Simulation summary

At the DFT (PBEsol) level, CaAg2SiSTe3 (Cm) shows a bulk modulus K of 37 GPa.
According to HSE06 hybrid DFT, antifluorite Li2O has a calculated energy gap of 6.67 eV. Measurements on it find a band gap of 8.0 eV.